PH3S (space group P-1) | r2SCAN+rVV10 | formation enthalpy -0.08 eV per atom
K3AuPb4 (space group Pmmn) | r2SCAN+rVV10 | magnetic moment per atom 0.00 μB/atom
Li2CoO3 (space group Fddd) | hybrid DFT (HSE06) | mean atomic volume 7.8 Å3/atom
CsBa2Br5 (space group P21/c) | HSEsol | mean atomic volume 36.7 Å3/atom; vs measured: volume = 37.36 Å³/atom (diffraction)
Rb2MnPdF6 (space group Fm-3m) | r2SCAN+U | formation enthalpy -2.57 eV per atom
Cs2O (space group Pbcn) | DFT-PBE | D_calc 4.52 g/cm^3 | formation energy ΔEcp relative to the most competing phases 74 meV per atom | cohesive energy of the solid 2.42 eV per atom; vs measured: Cs2O (CdI2 type): cohesive energy = 173 kcal/mol, or 2.501 eV per atom; Cs2O (R-3m): density = 4.65 g/cm³
VNi3 (space group I4/mmm) | DFT (r2SCAN) | formation enthalpy -0.20 eV per atom
Sr2BiFeO6 (space group R32) | r2SCAN+U | magnetic moment per atom 0.00 μB/atom
Tl3SbS4 (space group P-1) | DFT (r2SCAN) | mean atomic volume 29.0 Å3/atom; vs measured: Tl3SbS4 (P1): volume = 27.74 Å³/atom (diffraction)
anti-K2NiF4-type Sr4Sb2O | DFT (r2SCAN) | formation enthalpy -1.82 eV per atom
CsMn2Sb2 (space group I4/mmm) | DFT-PBEsol | magnetic moment per atom 0.00 μB/atom
CsSnBrCl2 (space group P4/mmm) | r2SCAN+rVV10 | D_calc 3.79 g/cm^3 | formation energy ΔEcp relative to the most competing phases 22 meV per atom | cohesive energy of the solid 3.25 eV per atom
Ca2ScIr2 (space group Immm) | DFT (r2SCAN) | mean atomic volume 22.2 Å3/atom
ullmannite-type IrSbSe | a Pourbaix diagram (r2SCAN+rVV10, with tabulated energies of ions and oxides) | maximum percentage of non-O, non-H atoms lost to dissolution or gas evolution at pH 7 from −0.7 to 0.7 V 33 % | volume of oxygen-bearing solid products relative to the original volume at the maximum Pourbaix decomposition energy (pH 7, −0.7 to 0.7 V) 0.0 | max. ΔG_pbx (pH 7, −0.7 to 0.7 V) 0.35 eV per atom
CaPrAlO4 (space group I4mm) | hybrid DFT (HSE06) (remark: 4f levels left out) | theoretical lowest direct bandgap 5.06 eV
BaCrRuH6 (space group Cc) | DFT (r2SCAN) | maximum magnetic moment on an individual atom 2.67 μB | μ_0M_s 0.00 T | ferromagnetic stabilization energy relative to the lowest competing magnetic order -6.2 meV per magnetic atom